Calculated properties

DFT (PBEsol) predicts that monoclinic Ti3VO8 in Cm has a formation energy from the elements of -2.96 eV per atom.
SevenNet-l3i5 (machine-learned potential) gives TiSn3S8 in R-3m a formation energy from the elements of -0.59 eV per atom.
WC gives orthorhombic GeSb2Se2Te2 in Imm2 a formation energy from the elements of -0.08 eV per atom.
rVV10 gives monoclinic CdHg4ZnS6 in Cm (remark: doubtful: it includes the strain energy of another functional's geometry) a formation energy from the elements of -0.34 eV per atom.
PET-OMat-S (machine-learned potential) predicts that monoclinic Ge3N2P2 in P2_1/m has a formation energy from the elements of 0.19 eV per atom.
PW91 predicts that orthorhombic Cs2PbPBr in Cmmm (remark: doubtful: it includes the strain energy of another functional's geometry) has a formation energy from the elements of -0.63 eV per atom.
AM05 predicts that tetragonal ThGeTe in I4/mmm has a formation energy from the elements of -1.01 eV per atom.
PET-OMat-S (machine-learned potential) predicts that cubic Mn3Ge in Pm-3m has a formation energy from the elements of -0.14 eV per atom.
DFT (PBE) gives trigonal TaWMoC3 in P3m1 a formation energy from the elements of -0.11 eV per atom.
DFT (PBEsol) gives brookite titanium(IV) oxide a formation energy from the elements of -3.16 eV per atom. Measurements on it find a formation enthalpy of -941.8 kJ/mol, or -3.254 eV/atom (brookite, 298 K).
MS2 predicts that perovskite SrBiO3 (remark: doubtful: it includes the strain energy of another functional's geometry) has a formation energy from the elements of -2.00 eV per atom.
MS2 predicts that monoclinic LaYNb2O8 in C2 (remark: doubtful: it includes the strain energy of another functional's geometry) has a formation energy from the elements of -3.22 eV per atom.
PET-OMat-S+D3(BJ) (machine-learned potential) gives an atomically thin sheet of Zr3SnS8 a formation energy from the elements of -1.25 eV per atom.
DFT-LDA gives rhombohedral Au4Ge3 in R-3m (remark: doubtful: it includes the strain energy of another functional's geometry) a formation energy from the elements of 0.11 eV per atom.
r2SCAN meta-GGA predicts that cubic Ru2FePb in Fm-3m (remark: doubtful: it includes the strain energy of another functional's geometry) has a formation energy from the elements of 0.28 eV per atom.
MACE-MPA-0 (machine-learned potential) predicts that tetragonal La2PN in P4/mmm has a formation energy from the elements of -1.22 eV per atom.
LAK gives WCu in Pm-3m a formation energy from the elements of 0.72 eV per atom.
PBE+rVV10L predicts that trigonal GeSSe in P3m1 (remark: doubtful: it includes the strain energy of another functional's geometry) has a formation energy from the elements of -0.19 eV per atom.
PBE+U predicts that monoclinic CdFeZnF6 in Cc has a formation energy from the elements of -2.55 eV per atom.
AM05 predicts that PtIrGeSi in Pm (remark: doubtful: it includes the strain energy of another functional's geometry) has a formation energy from the elements of -0.63 eV per atom.
DFT-LDA gives monoclinic LaScAlBiO6 in Pm (remark: doubtful: it includes the strain energy of another functional's geometry) a formation energy from the elements of -2.90 eV per atom.
DFT (PBEsol) gives trigonal GaAlAs2 in P3m1 a formation energy from the elements of -0.37 eV per atom.
PW91 gives orthorhombic Rb2Cu2Ti2PN3 in Fmm2 a formation energy from the elements of -0.73 eV per atom.
MACE-MPA-0 (machine-learned potential) predicts that tuite (Ca3P2O8) has a formation energy from the elements of -3.03 eV per atom. When Ca3P2O8 (β, R3c) is measured, the formation enthalpy is -4120.8 kJ/mol (single crystal, 298 K).
r2SCAN meta-GGA gives orthorhombic TaZr3C2Ge2 in Cmm2 a formation energy from the elements of -0.18 eV per atom.
revTPSS gives trigonal CSi5 in P3m1 a formation energy from the elements of 0.24 eV per atom.
revPBE gives trigonal Sr3Ti2SnO9 in P-3m1 (remark: doubtful: it includes the strain energy of another functional's geometry) a formation energy from the elements of -2.63 eV per atom.
MACE-MPA-0+D3(BJ) (machine-learned potential) predicts that orthorhombic GaAlS3 in Pmn2_1 has a formation energy from the elements of -0.83 eV per atom.
DFT (PBEsol) predicts that monoclinic Ga4Sb3Bi in Cm (Cm-ordered, unlike-pair fraction 46%) has a formation energy from the elements of -0.08 eV per atom.
PBE+U predicts that orthorhombic Eu2GaAl2Ge4 in Cmce has a formation energy from the elements of -0.36 eV per atom.
PET-OMat-S (machine-learned potential) gives orthorhombic GaIn3Sb4 in Amm2 a formation energy from the elements of -0.11 eV per atom.
DFT (PBE) gives WS2 in P42/mnm (remark: doubtful: it includes the strain energy of another functional's geometry) a formation energy from the elements of -0.38 eV per atom. Measurements on WS2 (P63/mmc) find a formation enthalpy of -259.4 kJ/mol (thermochemical tables).